First-principles data

* marcasite-type FeSe₂ in Pnnm, #58: PBE0 T_Debye 478 K [experiment: Debye temperature = 366 K (calorimetric, near 0 K, from T^3 law)]
* alpha-V₂C: B3LYP T_Debye 711 K [experiment: V2C (phase not stated): Debye temperature = 490 K (calorimetric, low-temperature specific heat)]
* rock-salt VO: HSE06 T_Debye 663 K [experiment: Debye temperature = 614 K]
* BaMn₂Sb₂ in I4/mmm, #139: HSE06+D3 (remark: D3 may have made this false; near a switch in D3) T_Debye 229 K [experiment: Debye temperature = 207 K (tetragonal ThCr2Si2-type, calorimetric, PPMS calorimetry)]
* LaTe₃ in Cmcm, #63: HSEsol T_Debye 194 K [experiment: Debye temperature = 180.4 K (single crystal, calorimetric, relaxation calorimetry)]
* corundum-type V₂O₃ in R3̄c, #167: HSE06 T_Debye 685 K [experiment: Debye temperature = 580 K]
* cubic CoSe₂ in Pa3̄, #205: HSE06 T_Debye 350 K [experiment: Debye temperature = 345 K (calorimetric, low-temperature specific heat)]
* scheelite-type SrMoO₄ in I4₁/a, #88: r2SCANh T_Debye 380 K [experiment: Debye temperature = 252 K (scheelite, from elastic constants)]